According to OFR2, CsCl-type CoSi (Pm-3m) (+0.5% uniaxial strain along [111]) has a volume of 10 Å³/atom. At the GGA-PBEsol level, monoclinic V₂TaTiC₄ (No. 12) shows a formation energy of -0.7 eV/atom. According to SevenNet-0 (machine-learned potential), cubic NbZrF₆ (No. 225) has a volume of 19 Å³/atom. According to vdW-DF2, tetragonal TaHfGe (No. 129) (remark: doubtful: it includes the strain energy of another functional's geometry) has a formation energy of -0.3 eV/atom. At the HSE level, triclinic Zn₃P₂O₈ (No. 2) (-0.75% strain applied along the [010] axis) shows a volume of 11 Å³/atom. When unstrained Zn3P2O8 (C2/c) is measured, the volume is 12.80 Å³/atom (diffraction). At the GGA-PBEsol level, trigonal InCu₂AgPt₂ (No. 156) shows a volume of 15 Å³/atom. According to PET-OMat-S (machine-learned potential), hexagonal In₃TiC₃ (No. 194) (fixed ScIn₃C₃ cell) has a shear modulus (Hill average) of 23.82 GPa, a Young's modulus (Hill average) of 65.55 GPa, an elastic constant C11 of 146.6 GPa, an elastic constant C12 of 123.4 GPa, an elastic constant C13 of 62.63 GPa and an elastic constant C33 of 83.10 GPa. At the GGA-PBEsol level, monoclinic Ti₃C₂O (No. 12) shows a formation energy of -1.6 eV/atom. At the GGA-PBEsol level, rhombohedral BiHfSr₂O₆ (No. 146) shows a volume of 15 Å³/atom. According to HSEsol, tetragonal GaFeMo (No. 107) (remark: doubtful) has a density of states within about 0.2 eV of the Fermi level of 0.483 states/eV per atom, a mean Fermi velocity of 4.488 10⁵ m/s, a shear modulus (Hill average) of 119.7 GPa, a Young's modulus (Hill average) of 309.5 GPa, an elastic constant C11 of 396.3 GPa and an elastic constant C12 of 161.2 GPa. According to GGA-PBEsol, RuAg3Cu4 (P2/m) has an elastic Debye temperature of 326.8 K. At the GGA-PBEsol level, cubic GaCo₂Hf (No. 221) shows a density of 11.43 g/cm³, a mean distance to the nearest neighbour of 2.543 Å and a lattice constant a of 5.970 Å. According to rev-vdW-DF2, VSn2PtS8 (P2/m) (-2.4% uniaxial strain along [100]) has a volume of 20 Å³/atom. At the vdW-DF3-opt1 level, rhombohedral Mo₄Ta₃ (No. 160) (remark: doubtful: it includes the strain energy of another functional's geometry) shows a formation energy of -0.1 eV/atom. At the vdW-DF3-opt1 level, monoclinic Sn₂TiS₂Te₂Se₂ (No. 12) shows a density of states within about 0.2 eV of the Fermi level of 0.338 states/eV per atom. According to MACE-MPA-0 (machine-learned potential), AgAlPbTe4 (I-4) has a lowest optical phonon at the zone centre (negative if imaginary) of 27.58 cm⁻¹. According to HSE03, tetragonal Al₂AgLiSe₄ (No. 121) has a calculated band gap of 2.4 eV. According to rev-vdW-DF2, tetragonal calcium indate (No. 139) has a lowest optical phonon at the zone centre (negative if imaginary) of 64.93 cm⁻¹. At the r²SCAN level, K2PbCl4 (C2/m) (-0.8% biaxial strain in the (001) plane) shows an energy relative to the unstrained cell of 0.542 meV/atom and a mean in-plane stress, positive in tension of -0.232 GPa. According to r²SCAN+D3(BJ), trigonal In₆As₅Sb (No. 156) has a volume of 29 Å³/atom. At the LDA level, tetragonal perovskite potassium manganese fluoride (No. 140) (+3% strain applied along the [001] axis) (remark: not the ground state) shows a net magnetic moment of 1.0 μB/atom. At the r²SCAN level, Y3PdIn5 (P-62m) (-1.5% uniaxial strain along [1-100]) shows a volume of 24 Å³/atom. At the r²SCAN level, tetragonal Hf₂LaKO₆ (No. 123) shows a bulk modulus of 183 GPa. According to RPA@r²SCAN, hexagonal gold monosulfide (No. 194) has a formation energy of 0.3 eV/atom.